Computed values

compound  space group  case  theory  result  experiment
ScAlO3  Cm  -1.6% uniaxial strain along [100]  SevenNet-l3i5 (machine-learned potential)  average volume per atom 11.0 Å³/atom  unstrained ScAlO3 (Pnma): volume 9.30 Å³/atom (283 K, diffraction)
SnCdO3  C2/m, #12  +2% biaxial strain in the (001) plane, other dimensions held  GGA-PBE  calculated Eg 0.36 eV  unstrained SnCdO3 (perovskite): band gap 3.0 eV